Calculated properties

PBEsol run on GaAl4P5 in I-4, -0.8% biaxial strain in the (001) plane finished: volume = 20.2 Å³ per atom
r²SCAN run on palladosilicide (palladium silicide) finished: volume = 14.1 Å³ per atom [expt.: volume 13.94 Å³/atom (diffraction)]
r2SCAN+rVV10 run on PdSe3Sn in C2/m, monoclinic finished: volume = 26.4 Å³ per atom
r²SCAN run on ordered In0.75Ga0.25As in P-4m2, tetragonal finished: volume = 27.0 Å³ per atom
HSE06 run on Bi2InP2Tl3 in C2, monoclinic finished: volume = 32.8 Å³ per atom
SevenNet-l3i5 (machine-learned potential) run on ordered LiBa0.5Sr0.5P in P-3m1, trigonal finished: volume = 24.0 Å³ per atom
CHGNet 0.3.0 (machine-learned potential) run on TiTe2 in Fd-3m finished: volume = 29.2 Å³ per atom [expt.: TiTe2 (P-3m1): volume 26.76 Å³/atom (diffraction)]
HSE03 run on F6K3Zn in P-1, triclinic finished: volume = 16.8 Å³ per atom
HSE06+D3 run on Br2FLa in P6_3/mmc, hexagonal, -1.5% uniaxial strain parallel to [11-20] finished: volume = 27.3 Å³ per atom
HSE06 run on HfNTa2 in P4/nmm, tetragonal finished: volume = 15.1 Å³ per atom
HSE06 run on SrCaAuSb in F-43m finished: volume = 28.8 Å³ per atom
r²SCAN run on Cu2GaAlSe3S in P1 finished: volume = 20.9 Å³ per atom
AM05 run on BeZn2SeTe2 in Imm2 finished: volume = 24.1 Å³ per atom
PBEsol run on CoW in Pmma, orthorhombic finished: volume = 12.7 Å³ per atom
MACE-MPA-0 (machine-learned potential) run on WTi2VC4 in R3m finished: volume = 9.9 Å³ per atom
LDA run on Co2GeNiSi2 in P4mm, tetragonal finished: volume = 10.9 Å³ per atom
PET-OMat-S (machine-learned potential) run on Al2O6W in P-31m, trigonal, -1.2% (0001) biaxial strain finished: volume = 9.5 Å³ per atom
revPBE0 run on Pb2SeSn3Te4 in C2/m, monoclinic finished: volume = 32.7 Å³ per atom
LDA run on trimanganese silicide in Pm-3n, cubic (remark: doubtful) finished: volume = 10.4 Å³ per atom [expt.: Mn3Si (Fm-3m): volume 11.71 Å³/atom (diffraction)]
PET-OMAD-S (machine-learned potential) run on GeO4Pb in P-42_1m, tetragonal finished: volume = 11.7 Å³ per atom
PBEsol run on Pd4Ru2Sc3Zr3 in I4/mmm, tetragonal, -0.8% (110) biaxial strain finished: volume = 17.1 Å³ per atom
PET-OMAD-S+D3(BJ) (machine-learned potential) run on pyrochlore Lu2Ti2O7 in Fd-3m, +1% uniaxial strain along [001] finished: volume = 11.3 Å³ per atom
PBEsol run on LaPd2Pt2Ag in Imm2 finished: volume = 17.9 Å³ per atom
r²SCAN run on BaGa2Te4 in P4/nbm finished: volume = 35.8 Å³ per atom
PET-MAD-S 1.6 (machine-learned potential) run on β-TaNO in P21/c, -2% biaxial strain in the (001) plane finished: volume = 10.4 Å³ per atom [expt.: unstrained TaNO (P21/c): volume 10.76 Å³/atom (diffraction)]
PBEsol run on Ag3Zr2 in I4/mmm, tetragonal finished: volume = 18.8 Å³ per atom
HSE06 run on AlCu2 in Cmcm, orthorhombic finished: volume = 12.7 Å³ per atom
PBEsol run on SrCa2P2 in P-3m1 finished: volume = 27.7 Å³ per atom
N12 run on GaAl2N2P in P21 finished: volume = 12.9 Å³ per atom
LDA run on InGaSb2O8 in P-1 finished: volume = 11.6 Å³ per atom
r²SCAN run on ordered Hg0.4Zn0.6Se0.8Te0.2 in R3m, rhombohedral finished: volume = 26.4 Å³ per atom
MACE-MPA-0 (machine-learned potential) run on ordered Sc2P0.5As0.5Bi in P2/m, monoclinic, at a pressure of 0.5 GPa finished: volume = 22.9 Å³ per atom